{"formula": "SrRhZn", "sg": "P-6m2, #187", "xc": "MS2", "V/N [Å3/atom]": 23.0}
{"formula": "YNi2Cu4", "sg": "I4/mmm, #139", "xc": "HSE06", "V/N [Å3/atom]": 13.7}
{"formula": "3R-Lu2CCl2", "case": "at 4.5 GPa", "xc": "HSE06+D3(BJ)", "V/N [Å3/atom]": 18.3}
{"formula": "YTi2InC", "sg": "P4/mmm, #123", "xc": "r2SCAN+SOC", "V/N [Å3/atom]": 17.9}
{"formula": "ordered Ta0.5Nb0.5B2", "sg": "Pmmm, #47", "case": "m/n superlattice, m = 1, n = 1", "xc": "PET-MAD-S 1.6 (machine-learned potential)", "V/N [Å3/atom]": 9.2}
{"formula": "ordered Mo0.5W0.5Au4", "sg": "Cmmm, #65", "xc": "r²SCAN", "V/N [Å3/atom]": 17.0}
{"formula": "ZnN6", "sg": "C2, #5", "xc": "r²SCAN", "V/N [Å3/atom]": 14.1}
{"formula": "ordered Ga0.4Al0.6P", "sg": "R3m, #160", "case": "at 2 GPa", "xc": "MACE-MPA-0 (machine-learned potential)", "V/N [Å3/atom]": 20.3}
{"formula": "CaRu2SiP", "sg": "I4mm, #107", "xc": "r²SCAN", "V/N [Å3/atom]": 16.3}
{"formula": "CdHg2Te3", "sg": "I-4m2, #119", "xc": "Stillinger-Weber (force field)", "V/N [Å3/atom]": 33.8}
{"formula": "Ag2Ga2STe3", "sg": "C2", "case": "at 3 GPa", "xc": "r²SCAN", "V/N [Å3/atom]": 26.4}
{"formula": "Te", "sg": "R-3, #148", "case": "at 0.5 GPa", "xc": "r²SCAN", "V/N [Å3/atom]": 35.6, "observed": "Te (P3121) at ambient pressure: volume 33.94 Å³/atom (diffraction)"}
{"formula": "MoCu2Al", "sg": "Cmmm, #65", "xc": "HSE06", "V/N [Å3/atom]": 13.2}
{"formula": "TiGeTe", "sg": "P4/nmm, #129", "xc": "MACE-MPA-0 (machine-learned potential)", "V/N [Å3/atom]": 19.4}
{"formula": "Sr2MgSe3", "sg": "Immm, #71", "xc": "PBEsol", "V/N [Å3/atom]": 26.7}
{"formula": "Bi4O4TeS", "sg": "Cmmm", "xc": "MACE-MPA-0 (machine-learned potential)", "V/N [Å3/atom]": 19.2}
{"formula": "Mg4RhPd2Au", "sg": "R-3m", "case": "+2% uniaxial strain along [0001]", "xc": "r2SCAN+SOC", "V/N [Å3/atom]": 15.9}
{"formula": "SrCrGe", "sg": "P4/nmm, #129", "xc": "PBEsol", "remark": "not the ground state", "V/N [Å3/atom]": 22.7}
{"formula": "tetragonal SiS2", "sg": "I-42d", "xc": "LDA", "V/N [Å3/atom]": 20.6, "observed": "volume 21.34 Å³/atom (diffraction)"}
{"formula": "rock-salt InSe", "sg": "Fm-3m", "case": "+0.75% biaxial strain in the (001) plane", "xc": "PBEsol", "remark": "doubtful: the k-mesh, or the interpolation on it, may be too coarse", "V/N [Å3/atom]": 24.8}
{"formula": "SnPb3Se2Te2", "sg": "Fmm2, #42", "xc": "PBEsol", "V/N [Å3/atom]": 30.9}
{"formula": "GaAl2BAs4", "sg": "P3m1, #156", "xc": "r²SCAN", "V/N [Å3/atom]": 20.6}
{"formula": "Cd2HgSeTe2", "sg": "Imm2, #44", "xc": "PBEsol", "V/N [Å3/atom]": 32.4}
{"formula": "AlGaSi2O6", "sg": "P31m", "xc": "MACE-MPA-0+D3(BJ) (machine-learned potential)", "V/N [Å3/atom]": 11.4}